Computed values

compound; space group; method; remark; result; lab value
AlNi2O6Sb; R3, No. 146; r²SCAN+U; -; "largest atomic moment 1.68 μB; magnetisation 0.00 T; lead of parallel spins over the best other order -4 meV per magnetic atom"; -
LiO4Ru2; Fd-3m, No. 227; r²SCAN; -; "largest atomic moment 0.99 μB; magnetisation 0.47 T; lead of parallel spins over the best other order 6 meV per magnetic atom"; -
Be2FeH6; P-31m, No. 162; r²SCAN; -; "largest atomic moment 2.95 μB; magnetisation 0.00 T; lead of parallel spins over the best other order -268 meV per magnetic atom"; -
LiCu2O3; C2/m; r²SCAN; -; "largest atomic moment 0.62 μB; magnetisation 0.11 T; size of the spin polarisation at Fermi level 49 %"; -
FeNa2O6Te; R3, No. 146; r²SCAN+U; -; "largest atomic moment 1.87 μB; magnetisation 0.20 T"; -
F6NiPtRb2; P4/mmm, No. 123; r²SCAN+U; -; "largest atomic moment 1.70 μB; magnetisation 0.00 T"; -
Al2F9V; P-3m1, No. 164; r²SCAN+U; the magnetic order is undecided; "largest atomic moment 1.54 μB; magnetisation 0.15 T; lead of parallel spins over the best other order 0.0 meV per magnetic atom"; -
Cr3MoSe6; R-3, No. 148; r²SCAN; -; largest atomic moment 2.99 μB; -
MnO6Pa2; C2/c, No. 15; r²SCAN+U; -; "largest atomic moment 4.31 μB; magnetisation 0.00 T; lead of parallel spins over the best other order -2.2 meV per magnetic atom"; -
CrLiO4Sn; Imma, No. 74; r²SCAN; -; "largest atomic moment 2.44 μB; magnetisation 0.00 T; lead of parallel spins over the best other order -13 meV per magnetic atom"; -
CrF4Na2; P2_1/c, No. 14; r²SCAN+U; the magnetic order is undecided; "largest atomic moment 3.09 μB; magnetisation 0.53 T; lead of parallel spins over the best other order 0.0 meV per magnetic atom"; -
Br2HTlV; C2, No. 5; r²SCAN+U+rVV10; -; "largest atomic moment 1.90 μB; magnetisation 0.00 T; lead of parallel spins over the best other order -170.4 meV per magnetic atom"; -
As2O6Pd; P-31m, No. 162; r²SCAN; -; "largest atomic moment 1.36 μB; magnetisation 0.00 T; lead of parallel spins over the best other order -49 meV per magnetic atom"; ordered moment = 1.92 μB (for Pd, 5 K, neutron powder diffraction)
Mo2O5; C2/c, No. 15; r²SCAN+U; -; "largest atomic moment 0.64 μB; magnetisation 0.29 T; size of the spin polarisation at Fermi level 100 %; lead of parallel spins over the best other order 7 meV per magnetic atom"; -
CaFeO3; R-3c, No. 167; r²SCAN+U; -; "largest atomic moment 3.48 μB; magnetisation 0.87 T; size of the spin polarisation at Fermi level 100 %; lead of parallel spins over the best other order 11 meV per magnetic atom"; CaFeO3 (Pnma): ordered moment = 3.5 μB (for Fe, the larger of two Fe moments, in a spiral model, at 15 K, by neutron diffraction, on a powder)
Br2Cl4Cs2Mo; I4/mmm, No. 139; r²SCAN+U+rVV10; -; "largest atomic moment 1.44 μB; magnetisation 0.00 T; lead of parallel spins over the best other order -3 meV per magnetic atom"; -